[DFT-HSE06] rhombohedral nickel carbide, Pd-for-Ni substitution, substituted fraction x = 1/24: average DOS within approximately ±0.4 eV of the Fermi level = 0.350 states/eV per atom
[DFT-PBEsol] monoclinic AlIn2Sr2 (space group C2/m), neutral H interstitial defect, calculated in a cell of 30 atoms: average DOS within approximately ±0.4 eV of the Fermi level = 0.506 states/eV per atom
[DFT-PBEsol] rhombohedral CaNi4O8 (space group R-3m), As-for-Ni substitution (site 1 of 2), substituted fraction x = 1/8 (remark: doubtful: the moment doesn't fit the electron count, so bands are partly filled on this k-mesh): average DOS within approximately ±0.4 eV of the Fermi level = 0.398 states/eV per atom, degree of spin polarisation around EF = 38.28 %, M_tot per cell = 4.806 μB, largest single-site spin moment (m_max) = 1.404 μB
[DFT-HSE06] AgInSn (space group F-43m), Cd substituting for In, 1 in 8 (remark: doubtful): average DOS within approximately ±0.4 eV of the Fermi level = 0.326 states/eV per atom
[DFT-HSE06] HfCoPtIn (space group R3m), Ge substituting for In, 1 in 8: average DOS within approximately ±0.4 eV of the Fermi level = 0.115 states/eV per atom, M_tot per cell = 0.007 μB, largest single-site spin moment (m_max) = 1.867 μB
[rev-vdW-DF2] Pd2Se3 (space group R-3c), neutral Se-on-Pd antisite, 30-atom cell: average DOS within approximately ±0.4 eV of the Fermi level = 0.514 states/eV per atom
[DFT-r2SCAN] tetragonal Ag3SnSr2Zn4 (space group P-4m2): average DOS within approximately ±0.4 eV of the Fermi level = 0.432 states/eV per atom
[DFT-r2SCAN] hexagonal Ag2PdSn (space group P-6m2), In-for-Pd substitution, substituted fraction x = 1/9 (remark: doubtful): average DOS within approximately ±0.4 eV of the Fermi level = 0.427 states/eV per atom
[DFT-PBEsol] hexagonal CaPd12 (space group P6/mmm), Cd-for-Pd substitution (15-fold site), x_Cd = 8.33% (remark: doubtful): average DOS within approximately ±0.4 eV of the Fermi level = 1.276 states/eV per atom
[DFT-PBEsol] Mg3RhPt2In3 (space group P31m): average DOS within approximately ±0.4 eV of the Fermi level = 0.433 states/eV per atom
[SOGGA] Fe2B (space group I4/mcm): average DOS within approximately ±0.4 eV of the Fermi level = 0.865 states/eV per atom, degree of spin polarisation around EF = -6.45 %, largest single-site spin moment (m_max) = 1.695 μB [lab value: ordered moment 1.9 μB (tetragonal CuAl2-type, for Fe)]
[vdW-DF2] orthorhombic Au3Ca2Y (space group Cmmm): average DOS within approximately ±0.4 eV of the Fermi level = 0.616 states/eV per atom
[DFT-HSE06] tetragonal AlRh4 (space group I4/m), Sn-for-Al substitution, x_Sn = 25%: average DOS within approximately ±0.4 eV of the Fermi level = 0.596 states/eV per atom
[DFT-PBEsol] monoclinic Bi3La6SbTe2 (space group C2/m), neutral Te monovacancy, calculated in a cell of 36 atoms (remark: doubtful: it relaxed to a cell whose proportions differ from the given one's by over 8%): average DOS within approximately ±0.4 eV of the Fermi level = 0.477 states/eV per atom
[DFT-r2SCAN] post-perovskite calcium iridate, Se-for-O substitution (4-fold site), substituted fraction x = 1/18: average DOS within approximately ±0.4 eV of the Fermi level = 0.511 states/eV per atom
[DFT-PBEsol] triclinic Hf2N7OTaZr5 (space group P1), dopants on mutually distant sites: average DOS within approximately ±0.4 eV of the Fermi level = 0.309 states/eV per atom
[DFT-HSE06] monoclinic Hf2Si4Ti3 (space group P2_1/c), Al-for-Si substitution (next to 3 Hf, 1 Si and 5 Ti), x_Al = 6.25%: average DOS within approximately ±0.4 eV of the Fermi level = 0.465 states/eV per atom
[r²SCAN+rVV10] TiNbNi2Si4 (space group P4mm): average DOS within approximately ±0.4 eV of the Fermi level = 0.626 states/eV per atom
[HISS] tetragonal In3Sn4 (space group I4/mmm), Ga-for-In substitution (next to 8 In and 4 Sn), substituted fraction x = 1/15: average DOS within approximately ±0.4 eV of the Fermi level = 0.431 states/eV per atom
[DFT-HSE06] tetragonal Se4Ti5 (space group I4/m), P-for-Se substitution, substituted fraction x = 1/12: average DOS within approximately ±0.4 eV of the Fermi level = 0.556 states/eV per atom
[HSEsol] tetragonal As2BaPt2 (space group I4/mmm), neutral Ba monovacancy, calculated in a cell of 25 atoms: average DOS within approximately ±0.4 eV of the Fermi level = 0.319 states/eV per atom
[DFT-HSE06] La2Fe2GeSi (space group P4mm): average DOS within approximately ±0.4 eV of the Fermi level = 0.643 states/eV per atom
[DFT-PBEsol] tetragonal Co2Ti3 (space group P4/mmm), Ir-for-Co substitution (13-fold site), substituted fraction x = 1/16 (remark: doubtful): average DOS within approximately ±0.4 eV of the Fermi level = 1.097 states/eV per atom, M_tot per cell = 8.273 μB, largest single-site spin moment (m_max) = 0.930 μB
[r²SCAN+D3(BJ)] cubic BaGePd (space group P2_13): average DOS within approximately ±0.4 eV of the Fermi level = 0.312 states/eV per atom
[DFT (LDA)] monoclinic Ca3Cu4Si2 (space group C2/m), neutral Si on the Cu site (next to 2 Cu and 1 Si), calculated in a cell of 27 atoms: average DOS within approximately ±0.4 eV of the Fermi level = 0.429 states/eV per atom
[DFT-r2SCAN] gamma′-trinickel aluminide (space group Pm-3m), Re-for-Ni substitution, substituted fraction x = 1/24: average DOS within approximately ±0.4 eV of the Fermi level = 0.664 states/eV per atom, degree of spin polarisation around EF = -29.65 %, M_tot per cell = 7.547 μB, largest single-site spin moment (m_max) = 0.640 μB
[DFT (LDA)] SrPdAuGa2 (space group Cmme): average DOS within approximately ±0.4 eV of the Fermi level = 0.490 states/eV per atom
[TM] A15 Cr3Ir: average DOS within approximately ±0.4 eV of the Fermi level = 1.380 states/eV per atom
[LDA (VWN)] hexagonal In3PtSn2Sr3 (space group P-62m): average DOS within approximately ±0.4 eV of the Fermi level = 0.461 states/eV per atom
[DFT-r2SCAN] keithconnite (Pd20Te7): average DOS within approximately ±0.4 eV of the Fermi level = 0.432 states/eV per atom
[r²SCAN+SOC] cubic CLu3Tl (space group Pm-3m): average DOS within approximately ±0.4 eV of the Fermi level = 0.157 states/eV per atom
[optB88-vdW] hexagonal AlC2Nb2W (space group P6_3mc): average DOS within approximately ±0.4 eV of the Fermi level = 0.405 states/eV per atom